Computed values

Q: What does PET-OMat-S (machine-learned potential) give for Hf2CoNi2Si4 (Imm2) (at 6 GPa)?
A: The cell volume per atom is 14.2 A^3/atom.

Task: estimate the DFT (PBE) result for Mn2FeAs3 (Pm).
Answer: highest spin magnetic moment among all atomic sites 2.220 μ_B

Q: What does MS2 give for 1T-HfS2 (P-3m1, #164)?
A: The calculated minimum direct band gap is 2.004 eV.

Task: estimate the HSE06 hybrid DFT result for a freestanding sheet of Bi2Te2S (+3.6% uniaxial strain along a shortest lattice vector).
Answer: VBM depth below vacuum 6.00 eV

Task: estimate the DFT (PBE) result for Hg4SeTe3 (R3m) (remark: doubtful).
Answer: c44 11.03 GPa, VRH Poisson's ratio 0.350, longitudinal wave velocity of the polycrystalline aggregate 2.630 km s⁻¹, S-wave velocity of the polycrystalline material 1.262 km s⁻¹ and Debye temperature from elastic constants 128.8 K

Q: What does WC give for FeNbO4 (Cmmm, #65) (no spin) (remark: doubtful)?
A: The density of states within about 0.4 eV of the Fermi energy is 0.741 states/eV per atom.

Task: estimate the DFT-LDA result for Pb2HfTiO6 (P4mm, #99) (+3% biaxial strain in the (001) plane, other dimensions held).
Answer: mean NN distance 2.055 Å, minimum first-shell distance around O 1.752 Å and longest center-to-vertex distance in the O coordination polyhedron 2.158 Å

Task: estimate the r2SCAN meta-GGA result for HfSnC2 (P3m1) (remark: doubtful: it includes the strain energy of another functional's geometry).
Answer: heat of formation 0.06 eV per atom

Task: estimate the DFT (PBEsol) result for Ga-I.
Answer: cell volume per atom 19.0 A^3/atom
When Ga (Cmce) is measured, the volume is 19.47 Å³/atom (diffraction).

Task: estimate the DFT (PBEsol) result for Fe (Fm-3m) (remark: doubtful).
Answer: c12 220.6 GPa, highest spin magnetic moment among all atomic sites 0.416 μ_B, VRH Poisson's ratio 0.238 and longitudinal wave velocity of the polycrystalline aggregate 7.656 km s⁻¹
When Fe (Im-3m) is measured, the Poisson's ratio is 0.289 (averaged from the elastic constants by Kröner's method, at room temperature, by resonant ultrasound spectroscopy, on a single crystal) and the longitudinal speed of sound is 5.97 km/s (polycrystal, 300 K, inelastic X-ray scattering). When Fe (γ (fcc), Fm-3m) is measured, the ordered moment is 0.7 μB (for Fe, approximate, metastable γ-Fe at low temperature).

Q: What does DFT-LDA give for HgBa2CuO4 (P4/mmm) (-3% biaxial strain in the (001) plane) (remark: without LO-TO splitting)?
A: The top zone-centre optical mode is 707 cm-1.

Task: estimate the LAK result for GaBP2 (R3m, #160) (-4.5% biaxial strain in the (0001) plane, other dimensions held).
Answer: strain energy per atom 60.09 meV/atom and direction-averaged in-plane stress σ_ip (positive for tension) -14.26 GPa

Task: estimate the HSEsol result for FeNiH4 (Cmmm, #65).
Answer: net spin moment 0.38 μB/atom

Q: What does SevenNet-0 (machine-learned potential) give for Si3Ge3N8 (R3, #146)?
A: The cell volume per atom is 10.6 A^3/atom.

Task: estimate the r2SCAN meta-GGA result for PtCo3Ge2Si2 (Pm, #6) (+1% uniaxial strain along [001]).
Answer: calculated band gap 0.00 eV

Task: estimate the DFT (PBE) result for LiMoN2 (R3m, #160) (+2% biaxial strain in the (10-10) plane).
Answer: density of states within about 0.2 eV of the Fermi energy 0.645 states/eV per atom, mean Fermi speed 2.862 10⁵ m/s, strain energy per atom 7.032 meV/atom and direction-averaged in-plane stress σ_ip (positive for tension) 5.840 GPa